Computed values

formula & symmetry & case & theory & remark & result & lab value \\
\hline
Cs2MnAuF8 & P-1 & - & r²SCAN+U+rVV10 & - & magnetic moment 0.00 μB per atom & - \\
tricadmium silicate (Cd$_3$SiO$_5$) & P4/nmm, no. 129 & - & r2SCAN meta-GGA & - & volume 12.9 Å³/atom & - \\
Pt2Al & Fm-3m & - & GGA-PBE & - & magnetic moment 0.00 μB per atom & - \\
AgMn$_3$O$_6$ & C2/m, no. 12 & - & r²SCAN+U & the magnetic order is undecided & maximum atomic magnetic moment μ$_{max}$ 3.30 μ_B; J$_s$ 1.00 T; ferromagnetic stabilization energy relative to the lowest competing magnetic order 0.0 meV per magnetic atom & - \\
Hg$_2$OI & P2/m, no. 10 & - & DD-r²SCANH with spin-orbit coupling & - & difference between the lowest direct and fundamental band gaps (E$_{dir}$ − E$_g$) in DD-r2SCANH 0.08 eV & - \\
CsAgSiAs$_2$ & Cmme, no. 67 & - & r2SCAN meta-GGA & - & volume 29.7 Å³/atom & - \\
MnCoP & P-62m & - & GGA-PBE & - & heat of formation -0.60 eV/atom & - \\
IrGaAl & F$\bar{4}$3m, no. 216 & - & r2SCAN meta-GGA & - & ρ$_{calc}$ 9.52 g/cm³; decomposition energy ΔE$_d$ (compound minus competing phases) 101 meV atom⁻¹; cohesive energy E$_c$ 5.12 eV/atom; density of states at the Fermi level 0.40 per eV per atom & - \\
Mn$_2$V$_5$O$_8$ & C2, no. 5 & - & r²SCAN+U & - & magnetic moment 0.00 μB per atom & - \\
TiKrCl$_3$ & P6$_3$/mmc, no. 194 & - & r2SCAN meta-GGA & - & ρ$_{calc}$ 2.50 g/cm³; decomposition energy ΔE$_d$ (compound minus competing phases) 5 meV atom⁻¹; cohesive energy E$_c$ 3.26 eV/atom & - \\
LiNi$_3$O$_6$ & R3, no. 146 & - & r²SCAN+U & - & magnetic moment 0.30 μB per atom & - \\
Mn$_2$Rh & Pnma, no. 62 & - & r2SCAN meta-GGA & - & maximum atomic magnetic moment μ$_{max}$ 3.83 μ_B; J$_s$ 0.00 T; spin polarization ratio at the Fermi energy (absolute value) 0.0 %; ferromagnetic stabilization energy relative to the lowest competing magnetic order -242 meV per magnetic atom & - \\
alumina (Al$_2$O$_3$) & C2/m, no. 12 & - & r²SCAN+U & - & heat of formation -3.27 eV/atom & Al2O3 (R-3c): formation enthalpy = -1675 kJ/mol (298.15 K) \\
Rb$_3$Mn$_2$F$_9$ & C2, no. 5 & bands: r2scan & r2SCAN meta-GGA & - & bandwidth W of the frontier d states 2.33 eV; dominant hopping parameter t for the frontier d bands 0.164 eV; spread of the on-site energies of the frontier d orbitals 1.84 eV & - \\
GdNi$_2$Si$_2$ & I4/mmm, no. 139 & - & r2SCAN meta-GGA & - & volume 15.0 Å³/atom & - \\
monoclinic silver carbonate & - & - & r2SCAN meta-GGA & - & volume 12.5 Å³/atom & volume = 12.57 Å³/atom (diffraction) \\
manganese(II) oxide (MnO) & Iba2, no. 45 & - & r²SCAN+U & - & volume 13.9 Å³/atom & MnO (Fm-3m): volume = 10.99 Å³/atom (diffraction) \\
SrSeS & Ima2, no. 46 & - & r²SCAN+rVV10 & - & ρ$_{calc}$ 4.32 g/cm³; decomposition energy ΔE$_d$ (compound minus competing phases) 53 meV atom⁻¹; cohesive energy E$_c$ 4.18 eV/atom & - \\
Mn$_5$O$_8$ & R$\bar{3}$, no. 148 & double counting: following, kelvin: 600 & PBEsol+DMFT at 600 K, paramagnetic & - & DMFT band gap in the paramagnetic phase 1.5 eV; largest persistent on-site moment along one axis in the paramagnetic DMFT solution 3.9 μ_B; max. local √⟨m_z²⟩ (DMFT) 4.00 μ_B & - \\
sodium periodate (NaIO$_4$) & P3$_1$21, no. 152 & - & GGA-PBE & - & heat of formation -0.58 eV/atom & NaIO4 (I41/a): formation enthalpy = -429.3 kJ/mol (298.15 K) \\
berdesinskiite (TiV$_2$O$_5$) & - & - & r2SCAN meta-GGA & - & heat of formation -2.89 eV/atom & - \\
RbLuTe$_2$ & R$\bar{3}$m, no. 166 & - & r²SCAN+rVV10 & - & volume 35.5 Å³/atom & - \\
Li$_3$Co$_5$O$_{10}$ & C2/m, no. 12 & - & r²SCAN+U & - & heat of formation -1.43 eV/atom & - \\
Ti3NbCo2 & Fmm2 & - & GGA-PBE & - & ρ$_{calc}$ 6.56 g/cm³; decomposition energy ΔE$_d$ (compound minus competing phases) 42 meV atom⁻¹; cohesive energy E$_c$ 5.72 eV/atom; density of states at the Fermi level 1.63 per eV per atom & - \\
AgYSe$_2$ & P2$_1$2$_1$2$_1$, no. 19 & - & r2SCAN meta-GGA & - & volume 24.9 Å³/atom & - \\
CoRh2Se4 & Fd-3m & transition: Néel & r²SCAN+rVV10 fit to orders, mean field & - & Néel temperature in the mean-field approximation from a fit to the energies of magnetic configurations 506 K & - \\
ordered In$_{0.75}$Ga$_{0.25}$P & I$\bar{4}$2m, no. 121 & - & r2SCAN meta-GGA & - & ρ$_{calc}$ 4.60 g/cm³; decomposition energy ΔE$_d$ (compound minus competing phases) 11 meV atom⁻¹; cohesive energy E$_c$ 3.35 eV/atom & - \\
CaFe2PN4 & I-42m & - & r2SCAN meta-GGA & - & volume 10.9 Å³/atom & - \\
CeReB$_4$ & Pbam, no. 55 & - & r2SCAN meta-GGA & - & volume 10.7 Å³/atom & volume = 10.56 Å³/atom (diffraction) \\
Cs$_3$Au$_3$P$_2$ & Cmcm, no. 63 & - & r²SCAN+rVV10 & - & heat of formation -0.58 eV/atom & - \\
AgScSe$_2$ & R3m, no. 160 & - & r2SCAN meta-GGA & - & calculated electronic band gap 1.17 eV & - \\
IrO(OH) & Pmn2$_1$, no. 31 & - & r²SCAN+D4 & - & heat of formation -0.83 eV/atom & - \\